First-principles data

r²SCAN gives PdAuZnGa (space group P4/nmm) a formation energy of -0.36 eV per atom.

r²SCAN predicts that the (10-11) face of PtSrP (space group P-6m2) has a surface energy of 0.83 J/m².

HSE06 predicts that Zn2P2S6 (space group C2/m) has a calculated least direct gap of 3.57 eV.

r²SCAN gives ZnIr4B3 (space group Amm2) a formation energy of -0.30 eV per atom.

r²SCAN gives TaAlB4 (space group P6/mmm) a mean surface energy of the equilibrium shape of 1.98 J/m², a flatness of the equilibrium shape of 1.83, an elongation of the equilibrium shape of 1, a sphericity of the equilibrium shape of 0.88 and a formation energy of a 5 nm particle of -0.233 eV per atom.

VASP (PBEsol with hybrid band edges) predicts that silicon–germanium with 20% germanium content, grown at 700 °C and doped with gallium to 10^19.02 atoms/cm³ has a log10 of the holes per cm³ of 19.02, an acceptor level of 0.0361 eV, a log10 of the compensating charge per cm³ of 12.03 and a supersaturation of -0.114 eV.

VASP (RPBE) predicts that Ni(111)-supported Ni3Pd at a temperature of 50 °C has a lowest exchange energy with the second layer of 0.60 eV, a CO adsorption energy of -1.34 eV, a C-O stretch of atop CO of 2037 cm⁻¹ and a CO coverage of 0.50 ML.

PBE predicts that FeLaGe3 (space group I4mm) has a density of 7.18 g/cm³, an energy above competing phases of -59 meV/atom, a cohesive energy of 4.60 eV/atom and a states at Fermi level of 0.52 per eV per atom.

r²SCAN gives ReHfSi2 (space group Pbam) a density of 11.35 g/cm³, an energy above competing phases of 57 meV/atom, a cohesive energy of 6.43 eV/atom and a states at Fermi level of 0.48 per eV per atom.

Our DFT code (PBEsol) gives Si: the Si(001) surface with 2 Cl and 1 O added, structure b742dd an energy from the start of -0.11 eV.

r²SCAN gives the (001) surface of AgHg (space group Pmma) (another cut) a surface energy of 0.51 J/m².

r2SCAN ΔSCF with a full core hole gives the +1% strained Br–Si(O)–O–Si–H surface dimer a Si 2p shift of the right atom of 1.11 eV.

vdW-DF-cx predicts that vacancy-ordered double perovskite PdCs2Br6 has a volume of 32.5 Å³ per atom.

the study of a defect (r2SCAN, against HSE06's band edges) gives interstitial H in ZnSnAs2P12 (space group Pnma) a defect's formation energy in mid-gap, under the growth that favours it of 1.59 eV.

PBE gives Hf2Pd (space group I4/mmm) a volume of 19.6 Å³ per atom. Experimentally, Hf2Pd (I4/mmm) has a volume of 19.48 Å³/atom (diffraction).

PBE gives Ir2RhTh2Ba (space group Cmcm) a states at Fermi level of 0.48 per eV per atom.